hexagonal ReB2: calculated and measured properties

Poisson's ratio. Calculations give 0.178 with DFT (r2SCAN), 0.182 with DFT (PBE), 0.182 with MS2, 0.179 with r2SCAN0, 0.184 with DFT (PBEsol), 0.178 with hybrid DFT (HSE06), 0.181 with revPBE, 0.185 with vdW-DF-cx, 0.186 with DFT (LDA), 0.181 with PBE0, 0.184 with rev-vdW-DF2, 0.185 with optB86b-vdW, 0.178 with vdW-DF2 and 0.179 with rVV10. Experiment gives 0.163 (polycrystal, 300 K, resonant ultrasound spectroscopy) and 0.21 (hexagonal ReB2 type, 295 K, resonant ultrasound spectroscopy).

C13. Calculations give 127 GPa with r2SCAN+D3, 132 GPa with HSE06+D3, 128 GPa with hybrid DFT (HSE06), 132 GPa with revTPSS, 127 GPa with revPBE+D3, 127 GPa with r2SCAN+D4, 128 GPa with PBE+D3, 127 GPa with r2SCAN+rVV10, 124 GPa with DFT (PBE), 133 GPa with DFT (PBEsol), 126 GPa with r2SCANh, 126 GPa with DFT (r2SCAN), 140 GPa with DFT (LDA) and 125 GPa with PBE0. In the lab it is 185 GPa (295 K, resonant ultrasound spectroscopy).

Density. Calculations give 12.68 g/cm³ with DFT (r2SCAN), 12.55 g/cm³ with DFT (PBE), 12.79 g/cm³ with DFT (PBEsol), 12.72 g/cm³ with r2SCAN+rVV10 and 12.62 g/cm³ with rev-vdW-DF2. Experiment gives 12.669 g/cm³ (X-ray).

C44. Calculations give 285 GPa with DFT (LDA), 285 GPa with r2SCAN+D3, 284 GPa with revTPSS, 277 GPa with PBE+D3, 278 GPa with DFT (PBEsol), 278 GPa with DFT (r2SCAN), 283 GPa with r2SCAN+D4, 261 GPa with rev-vdW-DF2, 262 GPa with DFT (PBE), 287 GPa with r2SCANh, 261 GPa with optB86b-vdW, 292 GPa with PBE0, 256.9 GPa with PET-OMAD-S (machine-learned potential) and 292 GPa with hybrid DFT (HSE06). Experiment gives 269 GPa (hexagonal ReB2 type, 295 K, resonant ultrasound spectroscopy).

C11. Calculations give 685 GPa with MS2, 700 GPa with PBE0, 674 GPa with DFT (r2SCAN), 681 GPa with r2SCAN+rVV10, 686 GPa with DFT (LDA), 638 GPa with DFT (PBE), 700 GPa with hybrid DFT (HSE06), 684 GPa with r2SCAN+D4, 653 GPa with B3LYP, 663 GPa with DFT (PBEsol), 647 GPa with vdW-DF3-opt2, 642 GPa with optB86b-vdW, 644 GPa with rev-vdW-DF2 and 720 GPa with r2SCAN0. In the lab it is 674 GPa (hexagonal ReB2 type, 295 K, resonant ultrasound spectroscopy).

Thermal expansion at 300 K. Calculations give 4.177 10⁻⁶/K with PET-OMAD-S (machine-learned potential), 3.691 10⁻⁶/K with DFT (PBEsol), 3.9 10⁻⁶/K with r2SCAN, quasi-harmonic to first order, 3.8 10⁻⁶/K with PBEsol, quasi-harmonic to first order, 3.9 10⁻⁶/K with PBEsol, fully quasi-harmonic and 3.9 10⁻⁶/K with DFT (r2SCAN). Experiment gives 4.8 10⁻⁶/K (along c, 300 K, high-temperature X-ray powder diffraction) and 4.5 10⁻⁶/K (in the basal plane, 300 K, high-temperature X-ray powder diffraction).